1. trigonal SnGe3 [P3m1, trigonal], +0.8% (0001) biaxial strain: LDA N(E) within ~0.2 eV of EF 0.062 states/eV per atom, energy difference ΔE with respect to the unstrained lattice 1.418 meV per atom, mean in-plane normal stress in the tension-positive convention 1.180 GPa
2. Ni2SeO [P4/mmm], at 2.5 GPa: PBEsol N(E) within ~0.2 eV of EF 0.881 states/eV per atom, Fermi velocity averaged over the Fermi surface 4.625 10⁵ m/s
3. tetragonal ScTaPd6 [P4/mmm, tetragonal]: r2SCAN (remark: doubtful) N(E) within ~0.2 eV of EF 0.206 states/eV per atom
4. tetragonal AuAs3 [P4/mmm, tetragonal]: optB88-vdW (remark: doubtful) N(E) within ~0.2 eV of EF 0.434 states/eV per atom, Fermi velocity averaged over the Fermi surface 11.05 10⁵ m/s
5. tetragonal SrSc2PbO6 [P4/mmm, tetragonal], under 6 GPa pressure: PW91 N(E) within ~0.2 eV of EF 0.953 states/eV per atom
6. hexagonal CoPd [P-6m2, hexagonal], at the lattice parameters of CoCu: LAK N(E) within ~0.2 eV of EF 0.741 states/eV per atom, Fermi velocity averaged over the Fermi surface 4.385 10⁵ m/s, spin polarisation near the Fermi level -70.29 %, max. atomic spin moment ms 2.030 Bohr magnetons; vs measured: unstrained CoPd (alloy, Fm-3m): ordered moment 2 μB (for Co, neutron diffuse scattering)
7. cubic V4CN3 [Pm-3m, cubic], under 7.5 GPa pressure: PBE N(E) within ~0.2 eV of EF 0.698 states/eV per atom
8. tetragonal TiHfCN [P4/mmm, tetragonal], +1.5% (001) biaxial strain: r2SCAN N(E) within ~0.2 eV of EF 0.283 states/eV per atom, Fermi velocity averaged over the Fermi surface 6.966 10⁵ m/s, energy difference ΔE with respect to the unstrained lattice 9.705 meV per atom, mean in-plane normal stress in the tension-positive convention 9.426 GPa
9. monoclinic Ge3C [C2/m, monoclinic], -2% (010) biaxial strain: r2SCAN N(E) within ~0.2 eV of EF 0.049 states/eV per atom, energy difference ΔE with respect to the unstrained lattice 10.63 meV per atom, mean in-plane normal stress in the tension-positive convention -5.130 GPa
10. trigonal CoPtCu [P3m1, trigonal], +1.5% (0001) biaxial strain: PBEsol N(E) within ~0.2 eV of EF 1.020 states/eV per atom, Fermi velocity averaged over the Fermi surface 3.389 10⁵ m/s, spin polarisation near the Fermi level -62.52 %, max. atomic spin moment ms 1.815 Bohr magnetons
11. Fe3Pt2Ni3 [Pmmm], +3% shear strain between [100] and [010]: r2SCAN N(E) within ~0.2 eV of EF 0.512 states/eV per atom, spin polarisation near the Fermi level -47.30 %, max. atomic spin moment ms 3.240 Bohr magnetons
12. ZrMoCN [P-3m1], +3% biaxial strain in the (0001) plane: r2SCAN N(E) within ~0.2 eV of EF 0.541 states/eV per atom
13. monoclinic Zr2TiPtSi4 [Pm, monoclinic], +1% (100) biaxial strain: SCAN N(E) within ~0.2 eV of EF 0.439 states/eV per atom
14. rhombohedral Ti2CO [R-3m, rhombohedral], (11-20)-plane biaxial strain: +2%, cell clamped out of plane: PBE N(E) within ~0.2 eV of EF 0.455 states/eV per atom, energy difference ΔE with respect to the unstrained lattice 13.21 meV per atom, mean in-plane normal stress in the tension-positive convention 9.786 GPa
15. dhcp Al [P63/mmc]: PW91 N(E) within ~0.2 eV of EF 0.406 states/eV per atom, Fermi velocity averaged over the Fermi surface 13.01 10⁵ m/s
16. trigonal Sn2SbAuTe5 [P3m1, trigonal]: LDA N(E) within ~0.2 eV of EF 0.555 states/eV per atom